Calculated properties

We ran SevenNet-l3i5 (machine-learned potential) on Sr2ZnBi2 (Ibam) and found that its volume is 34.8 Å³ per atom.

We ran PBE+D3(BJ) on Sn2ZrSe3Te3 (P3m1) and found that its volume is 27.4 Å³ per atom.

When MoWAl2N4 (P3m1) (-0.75% uniaxial strain along [0001]) is calculated with PBEsol, the volume is 11.0 Å³ per atom.

We ran Stillinger-Weber (force field) on Cd3HgSe2Te2 (P3m1) and found that its volume is 30.7 Å³ per atom.

We ran PET-OMAD-S (machine-learned potential) on ZrTaCN (P3m1) ((0001) in-plane biaxial strain of -1.5%) and found that its volume is 11.1 Å³ per atom.

When Sn2SSe2Te (P3m1) is calculated with PBE+D3(BJ), the volume is 25.8 Å³ per atom.

We ran LAK on Li2CdPb (F-43m) and found that its volume is 22.4 Å³ per atom. As measured, it has a volume of 19.97 Å³/atom (diffraction).

When NbSTe (P-6m2) is calculated with r2SCAN+rVV10, the volume is 23.1 Å³ per atom.

We ran PBE+D3(BJ) on W2S3Se (P-6m2) (ordered P-6m2 structure with 15% unlike-atom pairs) and found that its volume is 18.0 Å³ per atom.

When WP (P-6m2) is calculated with LDA, the volume is 14.1 Å³ per atom. Experimentally, WP (Pnma) has a volume of 14.39 Å³/atom (diffraction).

We ran MACE-MPA-0 (machine-learned potential) on MnNbSi2 (P21) (+1.6% uniaxial strain along [010]) and found that its volume is 14.5 Å³ per atom.

When Mn2SSe (P3m1) (+0.8% biaxial strain in the (10-10) plane) is calculated with PET-OMat-S (machine-learned potential) (remark: not the ground state), the volume is 24.5 Å³ per atom.

We ran PBEsol on Li2CaSiO4 (I-42m) (at 7.5 GPa) and found that its volume is 9.5 Å³ per atom. Measurements on Li2CaSiO4 (I-42m) at ambient pressure find a volume of 10.33 Å³/atom (diffraction).

When Pb2ZrSnO6 (I4mm) ((001) in-plane biaxial strain of +1%) is calculated with MACE-MPA-0 (machine-learned potential), the volume is 14.9 Å³ per atom.

When TaSbO5 (I4mm) (P = 3 GPa) is calculated with SevenNet-0 (machine-learned potential), the volume is 18.3 Å³ per atom.

We ran PET-OMAD-S (machine-learned potential) on Li6TeO6 (R-3) (+2.4% biaxial strain in the (0001) plane) and found that its volume is 10.4 Å³ per atom. As measured, unstrained Li6TeO6 (R-3) has a volume of 9.70 Å³/atom (diffraction).